- InGa2P3 (Imm2), (010) surface, 17.7 Å film: DFT-PBEsol surface energy per unit area 0.83 J/m^2
- ordered SrHf0.5Ti0.5O3 (I4/m): DFT-PBEsol (remark: doubtful) electron band mass 0.78 mₑ
- ScAlN2 (Pmmn): DFT-HSE06 calculated bandgap 1.96 eV
- yttrium scandium tantalum oxide YScTa2O8 (P1): DFT-PBE (remark: doubtful) directional harmonic mean hole mass ⟨1/mh*⟩⁻¹ 3.760 mₑ
- rhombohedral tungsten disulfide, two-dimensional structure, 1L: optB88-vdW electron affinity χ 4.10 eV
- Ca4PSbO (I4mm), (100) surface plane, 11.3 Å thick film: DFT-r2SCAN (remark: doubtful: it includes the strain energy of another functional's geometry) surface energy per unit area 0.93 J/m^2
- platinum telluride PtTe (R-3m), neutral Pt-on-Te antisite defect, 28-atom simulation cell: DFT-PBE average DOS within approximately ±0.4 eV of the Fermi level 0.483 states/eV per atom
- Ge2SSe (P21/m), sheet, 3 layers: PW91 ionization potential 4.74 eV [observed: Ge2SSe (alloy, Pnma): ionisation energy = 5.6 eV (XPS)]
- barium strontium titanium oxide BaSr2Ti3O9 (P-3m1): DFT (LDA) electron band mass 0.53 mₑ
- W2Mo2Se3Te5 (Pm), Sb substituting for Te (site 3 of 5), 10% Sb: vdW-DF average DOS within approximately ±0.4 eV of the Fermi level 0.347 states/eV per atom
- ordered SnSi1.5Ge0.5C2 (P1): PET-OMat-S+D3(BJ) (machine-learned potential) mean atomic volume 14.0 Å³/atom
- Mn-Co compound MnCo (P-6m2), (11-20) surface plane, 4.9 Å thick film: DFT-PBEsol (remark: doubtful) average DOS within approximately ±0.2 eV of the Fermi level 1.987 states/eV per atom
- barium phosphide Ba5P4 (Pnma), (100) surface plane, 8.3 Å thick film: DFT-r2SCAN electron affinity χ 1.29 eV
- palladium, (111) surface plane, 8.9 Å thick film: DFT-PBEsol mean nearest-neighbor separation 2.739 angstrom, distance between the top and bottom atomic planes of the slab 6.726 angstrom, min. internuclear distance 2.734 angstrom
- gallium iron selenide Ga7FeSe8 (Cm), two widely spaced dopants: PBE+D3(BJ) defect pairing energy (negative when pairing is favourable) -0.127 eV
- cobalt nickel ruthenium silicide CoNi2RuSi8 (P4/mmm): DFT-PBE mass per unit volume 5.082 g/cm^3, mean nearest-neighbor separation 2.343 angstrom, a-axis length 5.506 angstrom, lattice parameter c 5.410 angstrom, mean nearest-neighbour (NN) distance of nickel for a coordination number of 8 2.365 angstrom, mean nearest-neighbour (NN) distance of cobalt for a coordination number of 8 2.329 angstrom
- TiPdSi2 (P21/m), (010) surface, 7.0 Å film: DFT-r2SCAN calculated bandgap 0.00 eV
- BaBrI, two-dimensional structure: PBE+D3(BJ) (remark: doubtful) ionization potential 7.05 eV
- ordered W0.5Mo0.5Te0.5S1.5, two-dimensional structure: PET-OMat-S (machine-learned potential) ΔHf -0.59 eV per atom
- ordered BiSbS1.5Se1.5 (Cm): HSE06+D3(BJ) calculated bandgap 0.65 eV
- MoSe2, neutral Se-on-Mo antisite in a sheet, 36-atom cell: DFT (LDA) calculated largest spacing between adjacent energy levels near the Fermi level 0.468 eV, calculated ε(lowest unoccupied) − ε(highest occupied) 0.352 eV
- BaPb2As2O8 (P1): DFT-PBEsol ΔHf -1.70 eV per atom
- PdSeS (Pca2_1), (010) surface plane, 11.4 Å thick film: optB88-vdW ionization potential 4.57 eV
- niobium disilicide, (0001)-oriented film, ca. 9 Å thick, outermost niobium exchanged for vanadium: DFT-PBEsol mean nearest-neighbor separation 2.478 angstrom, distance between the outermost atomic planes 6.535 angstrom, substituent–host NN distance in the slab 2.414 angstrom